Simulation summary

When SO2Cl2 (Fdd2) (at 6 GPa) is calculated with optB88-vdW, the volume is 16.5 Å³/atom.

When InAl$_{3}$P$_{3}$As (P3m1) is calculated with DFT-LDA, the volume is 21.7 Å³/atom.

When PdNb$_{2}$S$_{4}$Se$_{2}$ (C2/m) is calculated with rev-vdW-DF2, the volume is 20.2 Å³/atom.

We ran OFR2 on ordered Sn$_{0.5}$Ge$_{1.5}$C (P3m1) (-0.8% biaxial strain in the (0001) plane) and found that its volume is 16.7 Å³/atom.

We ran PET-OMAD-S (machine-learned potential) on NaCl-type tin monoselenide (+2.4% uniaxial strain along [110]) and found that its volume is 26.4 Å³/atom. When unstrained SnSe (Fm-3m) is measured, the volume is 27.27 Å³/atom (diffraction).

We ran DFT (PBEsol) on Ba$_{2}$La$_{2}$O$_{2}$S$_{3}$ (C2/m) (remark: doubtful: it relaxed to a cell whose proportions differ from the given one's by over 8%) and found that its volume is 25.1 Å³/atom.

We ran TPSS on Mg4GeSe5 (I4/m) (+1.5% biaxial strain in the (001) plane) and found that its volume is 21.6 Å³/atom.

We ran MACE-MPA-0 (machine-learned potential) on Na$_{2}$HfTeO$_{6}$ (R$\bar{3}$) and found that its volume is 12.3 Å³/atom.

When TiPd$_{2}$ (I4/mmm) is calculated with TPSS, the volume is 15.2 Å³/atom.

We ran Stillinger-Weber (force field) on CdHgSTe (R3m) (-1.2% biaxial strain in the (10-10) plane) and found that its volume is 28.7 Å³/atom.

We ran DFT (PBEsol) on La2Ni2AsP (Amm2) and found that its volume is 19.2 Å³/atom.

When In$_{2}$Ga$_{2}$BAs$_{5}$ (I$\bar{4}$m2) is calculated with WC, the volume is 23.2 Å³/atom.

When InGa$_{4}$As$_{2}$P$_{3}$ (R3m) is calculated with optB86b-vdW, the volume is 22.7 Å³/atom.

When TaSe$_{2}$ (tantalum diselenide) (R$\bar{3}$m) is calculated with HSE06+D3(BJ), the volume is 20.7 Å³/atom. In the lab, TaSe2 (P63/mmc) shows a volume of 21.58 Å³/atom (diffraction).

When MgY$_{3}$O (Pm$\bar{3}$m) is calculated with DFT-LDA, the volume is 21.0 Å³/atom.

When ScAlGe (P2$_{1}$/m) is calculated with r2SCAN meta-GGA, the volume is 17.9 Å³/atom.

We ran vdW-DF3-opt1 on Pt (platinum) (I4/mmm) and found that its volume is 15.4 Å³/atom. In the lab, Pt (Fm-3m) shows a volume of 15.08 Å³/atom (diffraction).

We ran DFT (PBEsol) on In$_{2}$ZnSiN$_{4}$ (Pm) and found that its volume is 13.0 Å³/atom.

We ran HSEsol on NiAlGe (F$\bar{4}$3m) and found that its volume is 14.2 Å³/atom.

When CaIn$_{2}$O$_{4}$ (calcium indate) (P2$_{1}$/m) is calculated with DFT (PBEsol), the volume is 14.1 Å³/atom.

We ran r2SCAN meta-GGA on Cu2GaBO4 (I-4) and found that its volume is 9.7 Å³/atom.

We ran r2SCAN meta-GGA on Ga3AlN2Sb2 (Cmm2) and found that its volume is 18.6 Å³/atom.

When Ca$_{2}$ScSe$_{3}$ (Immm) is calculated with MS-PBEl, the volume is 24.6 Å³/atom.

When Ti$_{2}$Mo$_{2}$GeSi (P4mm) is calculated with HSE06 hybrid DFT, the volume is 15.5 Å³/atom.